Computed values

Crystal  Space group  Case  Functional  Remark  Result  experiment
In4P3Sb  P3m1  -  PET-OMat-S (machine-learned potential)  -  elastic constant C44 21.55 GPa  -
HfAl2BaO6  P4/mmm, tetragonal  -  MACE-MPA-0 (machine-learned potential)  -  elastic constant C44 94.06 GPa; Poisson's ratio (Voigt–Reuss–Hill average) 0.286; polycrystalline longitudinal sound velocity 6.482 km/s; transverse acoustic velocity v_T in polycrystalline form 3.549 km/s; Θ_D (elastic) 532.3 K  -
In2Sc2YN5  R-3m, rhombohedral  -  MACE-MPA-0+D3(BJ) (machine-learned potential)  -  elastic constant C44 99.84 GPa; Poisson's ratio (Voigt–Reuss–Hill average) 0.247; polycrystalline longitudinal sound velocity 7.051 km/s; transverse acoustic velocity v_T in polycrystalline form 4.088 km/s; Θ_D (elastic) 583.8 K  -
HfZr2CN2  I4/mmm, tetragonal  -  PET-OMat-S (machine-learned potential)  -  elastic constant C44 129.0 GPa  -
Fe4MgCaO8  R3m, rhombohedral  -  rigid-ion Morse (force field)  -  elastic constant C44 47.65 GPa; Poisson's ratio (Voigt–Reuss–Hill average) 0.345; polycrystalline longitudinal sound velocity 7.510 km/s; transverse acoustic velocity v_T in polycrystalline form 3.649 km/s; Θ_D (elastic) 549.5 K  -
NbLi2SbSe6  R-3, rhombohedral  -  PET-OMAD-S (machine-learned potential)  -  elastic constant C44 22.93 GPa; Poisson's ratio (Voigt–Reuss–Hill average) 0.306; polycrystalline longitudinal sound velocity 3.462 km/s; transverse acoustic velocity v_T in polycrystalline form 1.830 km/s; Θ_D (elastic) 218.7 K  -
AlGa6N3As4  R3m, rhombohedral  -  PET-OMat-S (machine-learned potential)  -  elastic constant C44 37.36 GPa; Poisson's ratio (Voigt–Reuss–Hill average) 0.288; Vickers hardness predicted by an empirical model 5.847 GPa; polycrystalline longitudinal sound velocity 5.042 km/s; transverse acoustic velocity v_T in polycrystalline form 2.751 km/s; Θ_D (elastic) 347.0 K  -
B2 AlRu  -  keeping the RuSi lattice  PBE  -  elastic constant C44 156.4 GPa; Poisson's ratio (Voigt–Reuss–Hill average) 0.291; polycrystalline longitudinal sound velocity 7.308 km/s; transverse acoustic velocity v_T in polycrystalline form 3.967 km/s; Θ_D (elastic) 565.4 K  unstrained AlRu (Pm-3m): Poisson's ratio = 0.28 (polycrystal, experimental column of Table 8)
Cd6S2Se3Te  P3m1  -  PET-OMAD-S+D3(BJ) (machine-learned potential)  -  elastic constant C44 12.17 GPa; Poisson's ratio (Voigt–Reuss–Hill average) 0.386; polycrystalline longitudinal sound velocity 3.632 km/s; transverse acoustic velocity v_T in polycrystalline form 1.568 km/s; Θ_D (elastic) 175.7 K  -
MoNb  Pm-3m, cubic  -  MS2  -  elastic constant C44 66.79 GPa; Poisson's ratio (Voigt–Reuss–Hill average) 0.330; polycrystalline longitudinal sound velocity 5.995 km/s; transverse acoustic velocity v_T in polycrystalline form 3.017 km/s; Θ_D (elastic) 395.7 K  Nb0.5Mo0.5 (alloy, bcc, Im-3m): Debye temperature = 380 K (calorimetric)
CdGeN2  P3m1, trigonal  -  MACE-MPA-0 (machine-learned potential)  -  elastic constant C44 29.72 GPa  -
InScYN3  I4mm, tetragonal  -  PET-OMAD-S (machine-learned potential)  -  elastic constant C44 109.7 GPa; Poisson's ratio (Voigt–Reuss–Hill average) 0.245; polycrystalline longitudinal sound velocity 6.995 km/s; transverse acoustic velocity v_T in polycrystalline form 4.067 km/s; Θ_D (elastic) 575.2 K  -
Ni4MnAl3  Im-3m  -  SevenNet-0 (machine-learned potential)  -  elastic constant C44 77.48 GPa; Poisson's ratio (Voigt–Reuss–Hill average) 0.393  -
InGaSe3  R32  -  MACE-MPA-0 (machine-learned potential)  -  elastic constant C44 4.17 GPa; Poisson's ratio (Voigt–Reuss–Hill average) 0.446; polycrystalline longitudinal sound velocity 3.421 km/s; transverse acoustic velocity v_T in polycrystalline form 1.070 km/s; Θ_D (elastic) 125.3 K  -
AlZnNi6C2  P4/mmm, tetragonal  -  MACE-MPA-0 (machine-learned potential)  -  elastic constant C44 47.22 GPa  -
ZrTi2PbS6  P4/mmm, tetragonal  -  SevenNet-0 (machine-learned potential)  doubtful: it relaxed to a cell whose proportions differ from the given one's by over 8%  elastic constant C44 7.56 GPa; Poisson's ratio (Voigt–Reuss–Hill average) 0.406; polycrystalline longitudinal sound velocity 4.688 km/s; transverse acoustic velocity v_T in polycrystalline form 1.867 km/s; Θ_D (elastic) 232.5 K  -